CsDySiS4 (P212121): theory against experiment

### Volume
| source | value | notes |
|---|---|---|
| r2SCAN+rVV10 | 26.29 Å³/atom | calculated |
| r²SCAN | 27.13 Å³/atom | calculated |
| lab | 26.71 Å³/atom | diffraction |